Computed values

Task: estimate the r2SCAN result for Mg8Cu5AuGe2 (C2/m) (at 8 GPa).
Answer: lattice constant a 14.62 Å, lattice constant b 4.357 Å, lattice constant c 7.562 Å, density 5.974 g/cm³, mean distance to the nearest neighbour 2.640 Å and shortest distance from Au to its first shell of neighbours 2.687 Å

Q: What does r2SCAN+D3(BJ)-ATM give for C5H6N2O5 (P-1)?
A: The hole mass (harmonic mean over directions) is 2.249 m_e.

Task: estimate the GLLB-SC result for SiIBr2 (C2/m).
Answer: calculated band gap 5.59 eV

Task: estimate the MS-PBEl result for GaSn (P-6m2).
Answer: density of states within about 0.2 eV of the Fermi level 0.475 states/eV per atom

Task: estimate the HSE06 result for AlB2N2Sb (Imm2) (remark: doubtful: it relaxed to a cell whose proportions differ from the given one's by over 8%).
Answer: calculated band gap 0.00 eV

Q: What does rVV10 give for PtCu15 (P-6m2) (remark: doubtful: it includes the strain energy of another functional's geometry)?
A: The formation energy is 0.01 eV/atom.

Q: What does optPBE-vdW give for Ti3Te2Se (R32) (remark: without LO-TO splitting)?
A: The highest zone-center phonon is 271 cm-1.

Q: What does HSE06 give for CaMn3SiGe3O12 (R-3) (in the unit cell of CaCu3SiGe3O12)?
A: The mean distance to the nearest neighbour is 1.892 Å and the mean distance from the Mn site to its 4 nearest neighbours is 2.082 Å.

Task: estimate the DSH result for SrPbO2 (P-3m1).
Answer: calculated band gap 2.11 eV

In experiments on YCl3 (C2/m), the volume is 31.05 Å³/atom (diffraction).
Task: estimate the r2SCAN+D3(BJ) result for YCl3 (yttrium(III) chloride) (Pmmn).
Answer: volume 27.1 Å³/atom

Q: What does r2SCAN-L give for TaNbCo5Ni (P4/mmm) (remark: doubtful: it includes the strain energy of another functional's geometry)?
A: The formation energy is -0.17 eV/atom.

Experimentally, unstrained Li3TaO4 (C2/c) has a volume of 9.39 Å³/atom (diffraction).
Task: estimate the HSE06 result for beta-Li3TaO4 (C2/c) (-1% uniaxial strain along [100]).
Answer: volume 9.3 Å³/atom

Q: What does LDA give for BaMgCu2P2 (P-3m1) (ε_biax = +3% in the (10-10) plane)?
A: The density of states within about 0.2 eV of the Fermi level is 0.137 states/eV per atom.

Task: estimate the OFR2 result for Au6Al (R-3) (at 5 GPa).
Answer: density of states within about 0.2 eV of the Fermi level 0.321 states/eV per atom

Q: What does r2SCAN give for Fe2TlS2 (I4/mmm)?
A: The density of states within about 0.2 eV of the Fermi level is 0.316 states/eV per atom.

Q: What does r2SCAN give for Pb3MgTeSSe2 (C2/m)?
A: The calculated smallest direct gap is 1.010 eV.